[HSE06+D3] tetragonal C₄H₈I₄Sn (P4̄2₁c), +1.5% biaxial strain in the (110) plane: lattice constant a = 9.545 Å, lattice constant c = 7.503 Å, density = 3.316 g/cm³, mean distance to the nearest neighbour = 1.397 Å, shortest distance from H to its first shell of neighbours = 1.087 Å, longest distance from H to its first shell of neighbours = 1.089 Å [experimental value: unstrained C4H8I4Sn (P-421c): a = 9.402, c = 7.405 Å (298 K, diffraction)]
[WC] Fe3Pt2Pd5 (P4/mmm): density of states within about 0.2 eV of the Fermi level = 0.881 states/eV per atom, spin polarisation near the Fermi level = -30.95 %, largest spin moment on one atom = 3.039 μB
[LDA] orthorhombic TaZr₂C (Cmmm), on the lattice of TaTi2C: density of states within about 0.2 eV of the Fermi level = 0.553 states/eV per atom, mean Fermi velocity = 4.415 10⁵ m/s
[MACE-MPA-0 (machine-learned potential)] triclinic Zn₃PbHg₂S₆ (P1): bulk modulus = 49 GPa